DFT results

Formula	Symmetry	System	Method	Atomic volume [Å³ per atom]	lab value
beta-SnSe	#63	-	LDA	25.2	SnSe (Fm-3m): volume = 27.27 Å³/atom (diffraction)
Al2PSb	P3m1	-	PBEsol	24.6	-
orthorhombic Ti3Cu2Al	#59	-	PW91	15.1	-
Ag2SnF6	P-31m	-	PBE	16.3	-
SnGe3O8	P2	+1% uniaxial strain along [001]	PBEsol	9.9	-
Sr4SSe3	R-3m	-1% uniaxial strain along [11-20]	PBE	30.2	-
rocksalt PbSe	-	(001)-plane biaxial strain: +0.8%	GFN1-xTB (tight binding)	26.4	unstrained PbSe (Fm-3m): volume = 28.45 Å³/atom (120 K, diffraction)
monoclinic Ni3GeO4	#8	-2% uniaxial strain parallel to [001]	rev-vdW-DF2	9.8	-
monoclinic As3Sb	#6	+1.6% uniaxial strain parallel to [001]	PET-OMat-S (machine-learned potential)	25.1	-
monoclinic ordered MoS1.5Se0.5	#11	-	PET-MAD-S 1.6+D3(BJ) (machine-learned potential)	18.6	-
hexagonal AlV	#187	(0001)-plane biaxial strain: -0.75%	PBE	14.3	-
monoclinic RuVO4	#14	-	SevenNet-0 (machine-learned potential)	9.7	-